Computed values

## CsCl-type AlPd
MACE-MPA-0 (machine-learned potential) results
longitudinal speed of sound in a polycrystal: 5.152 km/s
transverse speed of sound in a polycrystal: 2.309 km/s
elastic Debye temperature: 319.1 K

## tetragonal Nb4NaO5F [P4/mmm], +2% (001) biaxial strain
PBEsol results
density of states within about 0.4 eV of the Fermi level: 0.247 states/eV per atom
energy relative to the unstrained cell: 14.78 meV/atom
mean in-plane stress, positive in tension: 9.194 GPa

## tetragonal copper indium oxide [P4mm]
PBE results
volume: 13 Å³ per atom
measured: CuInO2 (R-3m): volume = 13.60 Å³/atom (diffraction)

## rhombohedral ordered Ge0.3Si0.7 [R3m]
GFN1-xTB (tight binding) results
computed band gap: 0.3 eV
measured: Ge0.3Si0.7 (alloy, amorphous): optical gap = 1.5 eV (film, hydrogenated (a-SiGe:H), Tauc plot)

## orthorhombic In3PAs2 [Pmm2]
MACE-MPA-0 (machine-learned potential) results
remark: without LO-TO splitting
top optical phonon: 311 cm⁻¹

## monoclinic Ta2S5 [C2/m]
r²SCAN results
mean distance from the S site to its 2 nearest neighbours: 2.359 Å

## cubic gallium antimonide [Fm-3m]
MACE-MPA-0 (machine-learned potential) results
remark: doubtful: it includes the strain energy of another functional's geometry
energy of formation: 0.0 eV per atom
measured: GaSb (F-43m): formation enthalpy = -9.9 kcal/mol, or -0.215 eV/atom (298 K)

## Cd2HgS3 [P3m1]
PET-OMat-S+D3(BJ) (machine-learned potential) results
elastic constant C44: 13.85 GPa
Poisson's ratio (Hill average): 0.371
longitudinal speed of sound in a polycrystal: 3.740 km/s
transverse speed of sound in a polycrystal: 1.691 km/s
elastic Debye temperature: 193.1 K